Calculated properties

| crystal | symmetry | system | functional | result | measured |
|---|---|---|---|---|---|
| hcp Pt | P63/mmc | +4.5% biaxial strain in the (0001) plane | PBEsol | minimum optical phonon frequency ω_min at the Γ point (imaginary modes negative) 65.88 1/cm | - |
| Al3 As2 Sb1 | No. 119 | - | PBEsol | minimum optical phonon frequency ω_min at the Γ point (imaginary modes negative) 67.60 1/cm | - |
| Al3 Pt2 | No. 164 | - | PBE | minimum optical phonon frequency ω_min at the Γ point (imaginary modes negative) 103.8 1/cm | - |
| lithium formate monohydrate (LiCH3O3) | - | -1.5% (001) biaxial strain | MACE-MPA-0+D3(BJ) (machine-learned potential) | minimum optical phonon frequency ω_min at the Γ point (imaginary modes negative) 43.16 1/cm | - |
| YInN2 | R-3m | on the lattice of ScInN2 | PBEsol | minimum optical phonon frequency ω_min at the Γ point (imaginary modes negative) 142.3 1/cm; average high-frequency dielectric constant 8.194; directionally averaged long-wavelength refractive index 2.862; linear birefringence (e-ray index minus o-ray index) -0.107 | - |
| Be1 Si1 Zr1 | No. 194 | -3% (11-20) biaxial strain | SCAN | minimum optical phonon frequency ω_min at the Γ point (imaginary modes negative) 190.4 1/cm | - |
| Ga1 Ru2 | No. 194 | - | MACE-MPA-0 (machine-learned potential) | minimum optical phonon frequency ω_min at the Γ point (imaginary modes negative) -83.67 1/cm | - |
| Mn1 Ni1 O6 Sr2 | No. 123 | - | SevenNet-l3i5 (machine-learned potential) | minimum optical phonon frequency ω_min at the Γ point (imaginary modes negative) 94.94 1/cm | - |
| rutile GeO2 | P42/mnm | +3.38% shear strain between [110] and [001] | PBEsol | minimum optical phonon frequency ω_min at the Γ point (imaginary modes negative) 148.2 1/cm | - |
| NiMo | P-6m2 | - | r²SCAN+rVV10 | minimum optical phonon frequency ω_min at the Γ point (imaginary modes negative) 154.5 1/cm | - |
| Ag2 Hg1 Si1 Te4 | No. 121 | - | LDA | minimum optical phonon frequency ω_min at the Γ point (imaginary modes negative) 21.77 1/cm | - |
| indium(III) nitride (InN) | - | at 4.5 GPa | PET-MAD-S 1.6 (machine-learned potential) | minimum optical phonon frequency ω_min at the Γ point (imaginary modes negative) 85.52 1/cm | - |
| trigonal elemental selenium | - | - | MACE-MPA-0+D3(BJ) (machine-learned potential) | minimum optical phonon frequency ω_min at the Γ point (imaginary modes negative) 84.14 1/cm | - |
| Co1 Pt2 Si4 Zr1 | No. 6 | - | PET-OMat-S (machine-learned potential) | minimum optical phonon frequency ω_min at the Γ point (imaginary modes negative) 51.07 1/cm | - |
| fluorite-type strontium dichloride | No. 225 | -1% (001) biaxial strain | PBEsol | minimum optical phonon frequency ω_min at the Γ point (imaginary modes negative) 146.0 1/cm; average high-frequency dielectric constant 3.040; directionally averaged long-wavelength refractive index 1.744; linear birefringence (e-ray index minus o-ray index) 0.003 | unstrained SrCl2 (Fm-3m): refractive index 1.65 (at 589 nm); unstrained SrCl2 (fluorite, Fm-3m): electronic permittivity 2.72 (low temperature) |
| LiAuO | I4/mmm | - | PBE | minimum optical phonon frequency ω_min at the Γ point (imaginary modes negative) 55.92 1/cm | - |
| Sr3ZnFe2O6 | P4/mmm | - | PET-OMat-S (machine-learned potential) | minimum optical phonon frequency ω_min at the Γ point (imaginary modes negative) -50.64 1/cm | - |
| AlSb | F-43m | -0.8% uniaxial strain along [110] | r2SCAN | minimum optical phonon frequency ω_min at the Γ point (imaginary modes negative) 314.3 1/cm; average high-frequency dielectric constant 10.19 | unstrained AlSb (F-43m): electronic permittivity 10.24 |
| hexagonal magnesium diboride | - | - | PET-OMAD-S (machine-learned potential) | minimum optical phonon frequency ω_min at the Γ point (imaginary modes negative) 325.2 1/cm | - |
| zirconium orthosilicate (ZrSiO4) | No. 216 | - | PBEsol | minimum optical phonon frequency ω_min at the Γ point (imaginary modes negative) 48.68 1/cm; average high-frequency dielectric constant 2.317 | ZrSiO4 (phase not stated): electronic permittivity 3.8 (from refractive index squared) |
| Ga1 N5 Sc4 | No. 12 | - | PET-OMat-S (machine-learned potential) | minimum optical phonon frequency ω_min at the Γ point (imaginary modes negative) 100.8 1/cm | - |
| Ge1 S1 Se1 | No. 156 | - | PBE+D3(BJ) | minimum optical phonon frequency ω_min at the Γ point (imaginary modes negative) 140.3 1/cm | - |
| In3GaSe3S | P3m1 | -1.6% biaxial strain in the (0001) plane | PET-OMAD-S+D3(BJ) (machine-learned potential) | minimum optical phonon frequency ω_min at the Γ point (imaginary modes negative) 20.23 1/cm | - |
| lanthanum scandium oxide (LaScO3) | No. 12 | - | MACE-MPA-0 (machine-learned potential) | minimum optical phonon frequency ω_min at the Γ point (imaginary modes negative) 101.6 1/cm | - |